DFT results

We ran DFT (PBE) on YCrO3 in R-3c (-0.5% biaxial strain in the (0001) plane) and found that its largest spin moment on one atom is 2.623 μB, its energy relative to the unstrained cell is 0.763 meV/atom and its mean in-plane stress, positive in tension is -1.972 GPa. In experiments on YCrO3 (Pnma), the ordered moment is 2.45 μB (for Cr, at 12 K, by neutron diffraction, on a powder).

We ran PBE+U on Na3VP2O8 in C2/c and found that its largest spin moment on one atom is 1.890 μB.

We ran DFT (PBEsol) on tetragonal AgCo2 in I4/mmm, tetragonal and found that its lattice constant a is 2.670 Å, its lattice constant c is 10.59 Å, its density is 9.932 g/cm³, its mean distance to the nearest neighbour is 2.443 Å, its shortest distance from Co to its first shell of neighbours is 2.330 Å and its longest distance from Co to its first shell of neighbours is 2.330 Å.

When In2GaP3 in Cm is calculated with DFT (PBE), the theoretical band gap is 0.80 eV.

We ran PBE+D3 on monoclinic Bi3Sb in Pm, monoclinic (uniaxially strained by +1.5% along [001]) and found that its volume is 34.9 Å³/atom.

We ran PBE+D3(BJ) on tetragonal In2CdSe4 in I-42m, tetragonal and found that its theoretical smallest direct gap is 0.703 eV. In the lab, In2CdSe4 (α, P-42m) shows a smallest direct gap of 1.65 eV (thermoreflectance).

When hexagonal VTiZrN in P-6m2, hexagonal (biaxial ε∥ = -2%, (0001) plane) is calculated with vdW-DF2, the density of states within about 0.2 eV of the Fermi level is 1.141 states/eV per atom, the energy relative to the unstrained cell is 12.69 meV/atom and the mean in-plane stress, positive in tension is -6.679 GPa.

When Ta5Ge3 in I4/mcm (-1% uniaxial strain along [110]) is calculated with DFT (PBE), the lattice constant a is 6.641 Å, the lattice constant c is 12.14 Å, the density is 13.93 g/cm³, the mean distance to the nearest neighbour is 2.642 Å, the shortest distance from Ge to its first shell of neighbours is 2.555 Å and the longest distance from Ge to its first shell of neighbours is 3.035 Å. In the lab, unstrained Ta5Ge3 (α, tetragonal, I4/mcm) shows a = 6.6, c = 12.01 Å.

When orthorhombic Mo2WNbSe8 in Imm2, orthorhombic (biaxial ε∥ = +0.75%, (010) plane) is calculated with PBE+D3(BJ), the theoretical band gap is 0.00 eV.

We ran PBE+U on hexagonal Mn3Sr4F14 in P-62m, hexagonal and found that its net moment is 0.24 μB/atom.

We ran r2SCAN+D3(BJ) on Rb4Au7Sn2 in R-3m and found that its density of states within about 0.4 eV of the Fermi level is 0.247 states/eV per atom.

When monoclinic Zn5HgTe6 in Cm, monoclinic (biaxial ε∥ = -2%, (100) plane) is calculated with PET-MAD-S 1.6+D3(BJ) (machine-learned potential), the energy relative to the unstrained cell is 7.385 meV/atom and the mean in-plane stress, positive in tension is -2.043 GPa.